First-principles data

HSE06 predicts that the neutral point defect H_i in W3MoS3Te5 [P1] (24-atom supercell) has a calculated widest gap in the density of states around EF of 0.470 eV and a calculated occupied-unoccupied gap of 0.000 eV.

r2SCAN+rVV10 predicts that Na2MnTeO6 [R3] has a calculated widest gap in the density of states around EF of 2.283 eV and a calculated occupied-unoccupied gap of 2.283 eV.

HSE12 gives the neutral point defect V_Se (site 1 of 2) in Zn4SSe2Te [I-4] (32-atom supercell) a calculated widest gap in the density of states around EF of 1.953 eV and a calculated occupied-unoccupied gap of 1.953 eV.

Measurements on undoped LuVO4 (I41/amd) find a band gap of 3.76 eV (optical absorption). r2SCANh+SOC predicts that the point defect Au_V in scheelite-type lutetium vanadate (1 out of 4) has a calculated widest gap in the density of states around EF of 2.302 eV and a calculated occupied-unoccupied gap of 2.302 eV.

PBE0 gives the point defect S_O (site 1 of 2) in chromium difluoride dioxide [P21/c] (1 out of 16) (remark: doubtful: a label or description may not fit the structure that was computed) a calculated widest gap in the density of states around EF of 3.294 eV and a calculated occupied-unoccupied gap of 3.294 eV.

Experimentally, undoped Ga0.25Al0.75As (alloy, F-43m) has a band gap of 2.0 eV (300 K, indirect, Schottky barrier photoresponse). LDA gives the point defect Ge_Ga (site 1 of 2) in ordered Ga0.25Al0.75As [Cm] (1 out of 4) (remark: doubtful) a calculated widest gap in the density of states around EF of 0.508 eV.

LDA gives the point defect Cs_K in KHO [P21/c] (1 out of 24) (remark: doubtful: the cells may differ in a second way, such as a distortion that only some of them made, so their differences needn't come from the stated change) a calculated widest gap in the density of states around EF of 3.439 eV and a calculated occupied-unoccupied gap of 3.439 eV.

DD-RSH-CAM predicts that TiPtS2Se2 [Pm] has a calculated widest gap in the density of states around EF of 0.955 eV and a calculated occupied-unoccupied gap of 0.955 eV.

r2SCAN+D4 predicts that orthorhombic ZnSiN2 [Pna21] has a calculated widest gap in the density of states around EF of 3.838 eV and a calculated occupied-unoccupied gap of 3.838 eV.

PBEsol gives the point defect Cl_S in a sheet of GdSI (1 out of 12) a calculated widest gap in the density of states around EF of 1.857 eV and a calculated occupied-unoccupied gap of 0.000 eV.

PBEsol predicts that Na3InCl6 [R3] has a calculated widest gap in the density of states around EF of 3.656 eV and a calculated occupied-unoccupied gap of 3.656 eV.

vdW-DF2 gives the point defect S_O (next to 1 Hf and 1 Zr) in Ba3Hf2ZrO9 [P-3m1] (1 out of 18) a calculated widest gap in the density of states around EF of 2.267 eV and a calculated occupied-unoccupied gap of 2.267 eV.

SCAN+rVV10 predicts that the neutral point defect Li_i in Ga4AlP4As [I-4] (30-atom supercell) has a calculated widest gap in the density of states around EF of 1.710 eV and a calculated occupied-unoccupied gap of 0.000 eV.

revPBE0 predicts that Fr2AgBiCl6 [Fm-3m] has a calculated widest gap in the density of states around EF of 3.591 eV and a calculated occupied-unoccupied gap of 3.591 eV.

r2SCAN0 predicts that the neutral point defect H_i in MgZn6Se7 [R3m] (42-atom supercell) (remark: doubtful) has a calculated widest gap in the density of states around EF of 2.661 eV, a total spin magnetic moment of the cell of 0.000 μB and a maximum spin magnetic moment on a single atom of 0.069 μB.

B3LYP predicts that the point defect Hg_Tl in ScAgTl2F6 [I4/m] (1 out of 6) has a calculated widest gap in the density of states around EF of 2.078 eV, a calculated occupied-unoccupied gap of 1.524 eV, a total spin magnetic moment of the cell of 1 μB and a maximum spin magnetic moment on a single atom of 0.495 μB.